Cs2PtH3F3 (Fmm2, #42), (110) slab, 6.2 Å thin film
functional: r2SCAN meta-GGA
slab thickness d between the centres of the outermost atoms: 5.420 Å
shortest interatomic distance d_min: 1.537 Å

SnP2S6 (R3), sheet, 1 layer
functional: optB88-vdW
electron affinity χ: 4.92 eV

SbRhS4, bismuth atom occupying a sulfur lattice site (next to 3 Rh) in a sheet, 4.17% Bi doping
functional: r2SCAN+D3(BJ)-ATM
calculated E_LUMO − E_HOMO: 0.000 eV

diniobium carbide (P-3m1, #164), (11-20) slab, 4.7 Å thin film
functional: DFT (PBE)
average nearest-neighbor distance: 2.100 Å
slab thickness d between the centres of the outermost atoms: 2.976 Å
shortest interatomic distance d_min: 2.068 Å

HfZrTiS6 (R3, #146), 2D slab, 1-layer-thick film
functional: GLLB-SC
CBM effective mass: 0.59 mₑ

SnSi5C6 (P3m1, #156), neutral carbon vacancy (site 2 of 6), 48-atom simulation cell, with respect to the elemental phases
functional: PET-OMat-S (machine-learned potential)
defect formation enthalpy ΔHf: 3.28 eV

IrSbTe (Pca2_1, #29), (100) slab, 6.4 Å thin film
functional: HSE06@PBE
ionization energy: 5.15 eV

ordered Mg0.2Cd0.8O (Cm, #8)
functional: SevenNet-0 (machine-learned potential)
V/N: 16.0 Å³ per atom

delafossite copper gallium oxide (R-3m, #166), neutral gallium vacancy, 28-atom simulation cell, with respect to the elemental phases
functional: PET-OMat-S (machine-learned potential)
defect formation enthalpy ΔHf: 5.78 eV

ordered AlAs0.5Sb0.5 (P3m1, #156), (11-20) slab, 4.2 Å thin film
functional: DFT (PBEsol)
ionization energy: 5.48 eV

ScAuGe (F-43m, #216)
functional: PET-OMat-S (machine-learned potential)
shear modulus (VRH average): 35.73 GPa
modulus of elasticity (Hill average): 96.00 GPa
elastic stiffness c11: 127.9 GPa
elastic stiffness c12: 89.49 GPa
elastic stiffness c44: 54.11 GPa
Voigt-Reuss-Hill Poisson ratio ν_VRH: 0.344

cubic Hf3N4 (I-43d), Si substituting for N, 1 in 16
functional: PW91
remark: doubtful
total magnetic moment per cell: 0.477 Bohr magnetons
maximum spin magnetic moment on a single atom: 0.100 Bohr magnetons

cadmium selenide (Cmc2_1, #36), neutral selenium vacancy, (11-20) biaxial strain ε = -0.8%, 32-atom cell, Cd-rich limit
functional: PET-OMat-S (machine-learned potential)
defect formation enthalpy ΔHf: 1.10 eV

Mn2Fe2Co (Cm)
functional: MEAM (force field)
remark: without LO-TO splitting
ω_max(Γ): 264 cm⁻¹

matlockite (PbFCl) (P4/nmm), (100) surface, 6.1 Å film
functional: HSE06@PBE
electron affinity χ: 2.63 eV

ordered Hf0.5Zr0.5O2 (P2_1/m, #11), (010) slab, 5.4 Å thin film
functional: DFT (PBE)
remark: doubtful: it includes the strain energy of another functional's geometry
surface energy per unit area: 1.65 J/m2

Ba2Bi2O2Se3 (C2/m, #12), sulfur atom occupying a selenium lattice site (6-fold site), substitution level 1/9
functional: DFT (PBEsol)
lattice parameter along the a axis: 13.88 Å
b-axis length: 4.156 Å
c: 9.759 Å
⟨d⟩ from the doped site to its 2 NNs: 2.790 Å
change in average atomic volume: -0.694 %

sodium sulphate-V, (001) slab, 15.4 Å thin film
functional: WC
electron affinity χ: 1.78 eV

In3GaP2Sb2 (Fmm2, #42)
functional: DFT (PBEsol)
average distance between In and its 4 nearest neighbours: 2.685 Å

K3BiS4 (Cmc21)
functional: PET-OMat-S+D3(BJ) (machine-learned potential)
highest Gamma-point phonon wavenumber of the calculated cell: 313.5 cm⁻¹

lithium hexafluoroarsenate (R-3, #148), neutral fluorine self-interstitial, 32-atom supercell
functional: HSE06@PBE
remark: doubtful
calculated largest eigenvalue gap in the neighborhood of the Fermi level: 4.456 eV

C2Si (P3m1), (11-20) surface, 4.4 Å film
functional: HSE03
ionization energy: 5.20 eV

In3Te4 (Fd-3m, #227), neutral tellurium-on-indium antisite defect (6-fold site), 28-atom host supercell, In-rich regime
functional: r2SCAN+D3(BJ)-ATM
remark: doubtful: it includes the strain energy of another functional's geometry
defect formation enthalpy ΔHf: 2.66 eV

monoclinic gallium(III) oxide, (100) slab, 11.9 Å thin film
functional: PBE0@PBE
electron affinity χ: 4.05 eV
measured: electron affinity = 4 eV (single crystal, (100) face, photoemission spectroscopy)